Computed values

- Mg1 O6 Pd1 Sr3 (R-3c, no. 167): r2SCAN atomic volume 13.4 Å³/atom
- Ag1 Ge1 O5 Ta1 (C2/c, no. 15): r2SCAN atomic volume 13.2 Å³/atom
- Fe1 Mg2 O4 (Cmmm, no. 65): r2SCAN+U atomic volume 10.2 Å³/atom
- indium arsenate (Pnma, no. 62): r2SCAN atomic volume 13.4 Å³/atom
- YInO3 (Pnma): r2SCAN atomic volume 12.9 Å³/atom; vs observed: YInO3 (P63cm): volume = 13.86 Å³/atom (diffraction)
- strontium selenate (P2_1/c, no. 14): r2SCAN atomic volume 14.6 Å³/atom; vs observed: volume = 14.52 Å³/atom (diffraction)
- Cs1 S2 V1 (C2/c, no. 15): r2SCAN+rVV10 atomic volume 29.2 Å³/atom
- O6 Sr2 Ta1 V1 (I4/m, no. 87): r2SCAN+U atomic volume 12.4 Å³/atom
- Ba1 Ca6 O17 V4 (R-3m, no. 166): r2SCAN atomic volume 14.2 Å³/atom
- Hf7 O16 Ti1 (P-1, no. 2): r2SCAN atomic volume 11.3 Å³/atom
- Fe6 Ge2 Sc1 Sn4 (P6/mmm, no. 191): r2SCAN atomic volume 15.9 Å³/atom
- Ga1 Ir1 Mg1 Ti1 (F-43m, no. 216): r2SCAN atomic volume 14.9 Å³/atom
- Mg(NO3)2·2H2O (P2_1/c, no. 14): r2SCAN+rVV10 atomic volume 9.4 Å³/atom
- K2PtAs2 (Cmcm): r2SCAN+rVV10 atomic volume 27.3 Å³/atom
- calcite-type indium borate (R-3c, no. 167): r2SCAN atomic volume 10.5 Å³/atom; vs observed: volume = 10.36 Å³/atom (296 K, diffraction)
- Ca1 Mg3 O4 (Cmmm, no. 65): r2SCAN atomic volume 10.5 Å³/atom
- Cs2MnV2O6Br2 (Cmm2): r2SCAN+U atomic volume 22.3 Å³/atom
- antifluorite dirhodium phosphide: r2SCAN atomic volume 13.9 Å³/atom; vs observed: volume = 13.90 Å³/atom (diffraction)
- B2 Fe1 O6 Sn2 (C2/m, no. 12): r2SCAN+U+rVV10 atomic volume 12.8 Å³/atom
- Cs2Au2TiTe4 (C222): r2SCAN+rVV10 atomic volume 34.0 Å³/atom
- As1 Ni1 O4 (I4_1md, no. 109): r2SCAN+U atomic volume 9.3 Å³/atom
- Cu1 Gd2 K1 S4 (Cmcm, no. 63): r2SCAN atomic volume 23.3 Å³/atom
- Ca5 O14 V3 (P6_3/m, no. 176): r2SCAN atomic volume 13.2 Å³/atom
- Sm3AgSiS7 (P63): r2SCAN atomic volume 21.5 Å³/atom
- F6 K2 Na1 Tl1 (Fm-3m, no. 225): r2SCAN atomic volume 16.4 Å³/atom
- Cu8 O7 (Cm, no. 8): r2SCAN atomic volume 11.2 Å³/atom
- P1 Sb1 Zr2 (P6_3/mmc, no. 194): r2SCAN atomic volume 21.3 Å³/atom
- Co3 Ni2 O8 (P-1, no. 2): r2SCAN+U atomic volume 9.4 Å³/atom
- vanadium disulfide (Fmm2, no. 42): r2SCAN+rVV10 atomic volume 17.9 Å³/atom
- ZnAlON (Pca21): r2SCAN atomic volume 11.0 Å³/atom
- Cl1 Er1 O3 Se1 (Pnma, no. 62): r2SCAN atomic volume 18.1 Å³/atom; vs observed: volume = 18.20 Å³/atom (diffraction)
- CH4LiO3P (P21/c): r2SCAN+rVV10 atomic volume 9.7 Å³/atom; vs observed: volume = 9.95 Å³/atom (85 K, diffraction)